Computed values

Task: estimate the r2SCAN+rVV10 result for C2H6O6S2Zn (space group Cc, No. 9).
Answer: energy above hull 247 meV/atom, cohesive energy 4.00 eV/atom and density 2.47 g/cm³

Task: estimate the r²SCAN result for the 197Au Mössbauer effect in Y2IrAu (space group Fm-3m, No. 225).
Answer: quadrupole splitting (Au) 0.00 mm/s

Task: estimate the r²SCAN result for CaLaPd4Ga2 (space group P-6m2).
Answer: absorption of a small sphere in water (400 to 700 nm) 27 μm²/μm³ and absorption of a small sphere in water (700 to 1350 nm) 5.8 μm²/μm³

Q: What does r2SCAN+U give for V3Mo(PO4)6 (space group P1, No. 1)?
A: The mean Bader charge (V) is 2.46 e, the mean Bader charge (Mo) is 2.58 e, the mean Bader charge (P) is 3.91 e and the mean Bader charge (O) is -1.39 e.

Q: What does r²SCAN give for BaRh2Ge2 (space group I4/mmm, No. 139)?
A: The electrons per atom (filled shells, Ge 4p) is 3.0 and the band centre from the Fermi level (filled shells, Ge 4p) is -3.26 eV.

Task: estimate the r2SCAN+U result for CaZnNiF6 (space group P42nm).
Answer: hole mass (in the ab plane) 32 m_e and hole mass (along c) 23 m_e

Task: estimate the r2SCAN+U result for K3MnRe2O9 (space group P-3m1, No. 164).
Answer: mean Bader charge (K) 0.85 e, mean Bader charge (Mn) 1.62 e, mean Bader charge (Re) 2.95 e and mean Bader charge (O) -1.12 e

Task: estimate the r²SCAN result for Eu(IO3)2 (space group C2/c).
Answer: nearest neighbours (I–O) 1.82 Å and nearest neighbours (Eu–O) 2.58 Å

Task: estimate the r²SCAN result for CrNiAs (space group P-62m, No. 189).
Answer: interband ε2 (0.5 eV) 31, interband ε2 (0.75 eV) 30, interband ε2 (1 eV) 29, interband ε2 (1.25 eV) 25, interband ε2 (1.5 eV) 23 and interband ε2 (2 eV) 19

Task: estimate the r²SCAN result for KPdSn (space group C2/m, No. 12).
Answer: states at the Fermi level per eV per atom of its element (Pd 4d) 0.15, states at the Fermi level per eV per atom of its element (Sn 5s) 0.014 and states at the Fermi level per eV per atom of its element (Sn 5p) 0.44

As measured, Mg3N2 (Ia-3) has a band gap of 2.8 eV.
Q: What does HSE give for Mg3N2 (space group Ia-3)?
A: The calculated least direct gap is 2.75 eV and the calculated band gap with spin-orbit coupling is 2.74 eV.

Q: What does r²SCAN give for La6CmO12 (space group R-3)?
A: The effective density of valence states at 300 K is 1.3e+21 per cm³, the distance to the next valence band of its spin is 0.00 eV and the distance to the valence top of the other spin is 0.03 eV.